First-principles data

* CaP₂O₄F₄ (C2/c): a calculation of Ce³⁺'s light (PBEsol ΔSCF and a learned potential's force constants) bandwidth of each component of the Ce³⁺ emission doublet at 300 K 201 meV